{"compound": "sodium potassium fluoride (NaK2F3)", "space_group": "I4/mmm", "method": "DFT-PBEsol", "remark": "without LO-TO splitting", "highest Γ-point phonon frequency [1/cm]": 304}
{"compound": "Ba-Sr-Zn compound BaSrZn", "space_group": "F-43m", "method": "DFT-PBEsol", "calculated band-gap energy [eV]": 0.0}
{"compound": "D022 tantalum trialuminide", "system": "(001)-plane biaxial strain: +2%, cell clamped out of plane", "method": "HISS+SOC", "electronic density of states near the Fermi level (within about 0.2 eV) [states/eV per atom]": 0.103, "strain energy [meV/atom]": 14.20, "avg. in-plane stress (+ = tension) [GPa]": 6.979}
{"compound": "Mn2Fe2Ni", "space_group": "I4mm", "system": "+1% uniaxial strain along [001], other dimensions held", "method": "DFT-r2SCAN", "remark": "without LO-TO splitting", "highest Γ-point phonon frequency [1/cm]": 307}
{"compound": "niobium tungsten sulfide (NbW3S8)", "space_group": "C2/m", "method": "r2SCAN+D3(BJ)", "density ρ [g cm⁻³]": 6.812, "average nearest-neighbor distance [Å]": 2.422, "lattice constant a [Å]": 11.25, "cell length b [Å]": 6.495, "length of lattice vector c [Å]": 8.230, "conventional unit-cell parameter β [deg]": 133.1}
{"compound": "Zr5ScC3", "space_group": "Cm", "method": "DFT-PBEsol", "longitudinal wave velocity of the polycrystalline aggregate [km/s]": 6.086, "transverse wave speed cT in a polycrystalline solid [km/s]": 3.521, "Debye temperature from elastic constants [K]": 454.0}
{"compound": "Ta-Fe compound Ta5Fe", "space_group": "P4/mmm", "method": "MACE-MPA-0 (machine-learned potential)", "wavenumber of the lowest-lying optical phonon at the Brillouin zone centre (negative if imaginary) [1/cm]": 58.11}
{"compound": "iron tantalum fluoride (FeTaF6)", "space_group": "Fm-3m", "system": "+1% [001] uniaxial strain", "method": "DFT-PBEsol", "wavenumber of the lowest-lying optical phonon at the Brillouin zone centre (negative if imaginary) [1/cm]": 38.85}
{"compound": "BrCl2P", "space_group": "P1", "system": "fixed AsCl2Br cell", "method": "r2SCAN+D3(BJ)", "remark": "without LO-TO splitting", "highest Γ-point phonon frequency [1/cm]": 463}
{"compound": "CdZnSeTe", "space_group": "P3m1", "method": "DFT-HSE06", "remark": "without LO-TO splitting", "highest Γ-point phonon frequency [1/cm]": 220}
{"compound": "hafnium zirconium niobium nitride (Hf2ZrNbN4)", "space_group": "Pmmm", "method": "DFT-r2SCAN", "electronic density of states near the Fermi level (within about 0.2 eV) [states/eV per atom]": 0.329}
{"compound": "AlBGaP3", "space_group": "C2221", "method": "DFT (LDA)", "E_form [eV atom⁻¹]": -0.4}
{"compound": "alpha-zinc pyrovanadate", "method": "DFT-r2SCAN", "atomic volume [Å3/atom]": 13, "expt.": "Zn2V2O7 (C2/m): volume = 12.71 Å³/atom (diffraction)"}
{"compound": "Cu3Au-type Cu3Pt", "system": "+2% [110] uniaxial strain", "method": "BLYP", "atomic volume [Å3/atom]": 14}
{"compound": "potassium lanthanum cesium iodide (KLaCs2I6)", "space_group": "R3", "method": "DFT-r2SCAN", "calculated band-gap energy [eV]": 3.7}
{"compound": "Ga2Al2As3P", "space_group": "R3m", "method": "DFT-r2SCAN", "atomic volume [Å3/atom]": 22}